First-principles data

Q: What does DFT-r2SCAN give for IrOs3Sc2 (No. 194)?
A: The elastic shear modulus is 78 GPa and the Young's modulus of elasticity is 211 GPa.

Task: estimate the DFT-r2SCAN result for GaBe2CuS4 (No. 121).
Answer: elastic shear modulus 52 GPa and Young's modulus of elasticity 131 GPa

Task: estimate the DFT-r2SCAN result for Sn2Mn (No. 140).
Answer: elastic shear modulus 41 GPa and Young's modulus of elasticity 99 GPa

Task: estimate the DFT-r2SCAN result for Ga2Co5Mn (No. 139).
Answer: elastic shear modulus 97 GPa and Young's modulus of elasticity 248 GPa

Q: What does DFT-r2SCAN give for La3Pd4Zn4 (Immm)?
A: The elastic shear modulus is 19 GPa and the Young's modulus of elasticity is 52 GPa.

Q: What does r2SCAN+rVV10 give for HgMgSeS (No. 160)?
A: The elastic shear modulus is 15 GPa and the Young's modulus of elasticity is 42 GPa.

Task: estimate the r2SCAN+D4 result for Au2Bi (Fd-3m).
Answer: elastic shear modulus 26 GPa and Young's modulus of elasticity 71 GPa

Q: What does DFT-r2SCAN give for NaMgF3 (Cmcm)?
A: The elastic shear modulus is 39 GPa and the Young's modulus of elasticity is 98 GPa.
In experiments on NaMgF3 (Pnma), the shear modulus is 46.7 GPa (single crystal, Brillouin spectroscopy).

Q: What does DFT-r2SCAN give for In2TeS4 (No. 87)?
A: The elastic shear modulus is 16 GPa and the Young's modulus of elasticity is 38 GPa.

Q: What does DFT-r2SCAN give for Zr2Hf2O (No. 147)?
A: The elastic shear modulus is 66 GPa and the Young's modulus of elasticity is 171 GPa.

Q: What does DFT-r2SCAN give for Fe2V4Zr3 (No. 2)?
A: The elastic shear modulus is 47 GPa and the Young's modulus of elasticity is 124 GPa.

Q: What does DFT-r2SCAN give for Cu4Pd (No. 84)?
A: The elastic shear modulus is 52 GPa and the Young's modulus of elasticity is 142 GPa.